MgYAg₂ (P6₃/mmc), keeping the MgYCu₂ lattice by GGA-PBEsol → calculated energy band gap 0.00 eV
RbKInP (P6₃mc), keeping the RbKNaP lattice by r²SCAN → calculated energy band gap 0.48 eV
In2NAs (R3m), on the lattice of In2NSb by r²SCAN → mean nearest-neighbor separation 2.377 Å, average distance from the As site to its 4 nearest neighbors 2.698 Å
MgScAg₂ (P4/mmm) by r²SCAN → formation energy per atom -0.25 eV atom⁻¹
Hf₅P₄ (I4/m) by r²SCAN → formation energy per atom -1.08 eV atom⁻¹
beta-InSe, uniaxially strained by -1% along [0001] by r2SCAN+D3(BJ) → mean atomic volume 29.5 Å^3/atom
C30H12O4 (P-1) by SCC-DFTB+LJ (tight binding) → calculated Eg^dir 1.712 eV; vs expt.: C30H12O4 (P-1): optical gap 2.2 eV (film, UV-vis absorption onset)
TiCu₅ (F4̄3m) by WC → calculated energy band gap 0.00 eV
C₆H₄S₄ (P2₁/c), at 4.5 gigapascals by DD-RSH-CAM → calculated energy band gap 2.26 eV
Pt2Mo-type VNi2 (Immm) by HISS → calculated energy band gap 0.00 eV
Ca₄CdPb₂ (R3̄m) by N12 → elastic stiffness c44 14.00 GPa, νH 0.249, longitudinal wave velocity of the polycrystalline aggregate 3.241 km/s, transverse elastic wave velocity in the polycrystal 1.874 km/s, Debye temperature from elastic constants 195.8 K
WNi₄ (I4/m) by rev-vdW-DF2 → calculated energy band gap 0.00 eV
D022 ZrAl₃ by optB88-vdW → Debye temperature from elastic constants 550.9 K
Ga₆AlAsSb₆ (R3m) by PET-OMAD-S (machine-learned potential) → mean atomic volume 27.8 Å^3/atom
KAg₃CdC₆N₆ (P312) by GGA-PBEsol (remark: without LO-TO splitting) → highest-frequency Γ mode without LO–TO splitting 2205 cm⁻¹; vs expt.: highest zone-centre phonon 2167 cm⁻¹ (295 K, Raman spectroscopy)
antifluorite Mg₂Ge, +1% biaxial strain parallel to (111) by SevenNet-l3i5+D3(BJ) (machine-learned potential) → elastic strain energy 1.242 meV atom⁻¹, half-trace of the in-plane stress tensor (compression negative) 0.924 GPa